Calculated properties

Calculations on Na2LiCa6N3Te3 (C2/m, #12) with HSE06 yield a theoretical VBM–CBM gap of 1.17 eV.

Calculations on Ti6CoAg (I4/mmm, #139) with HSE06 yield a theoretical VBM–CBM gap of 0.00 eV.

With HSE06, we obtain for Sc2Te3 (scandium(III) telluride) (Fddd, #70) (+1.2% shear strain between [100] and [001]) a theoretical VBM–CBM gap of 0.67 eV.

With HISS, we obtain for NaTaO3 (sodium tantalate) (Pnma, #62) (at 3 GPa) a theoretical VBM–CBM gap of 4.68 eV. In experiments on NaTaO3 (perovskite, Pnma) at ambient pressure, the band gap is 4.0 eV (powder, diffuse reflectance).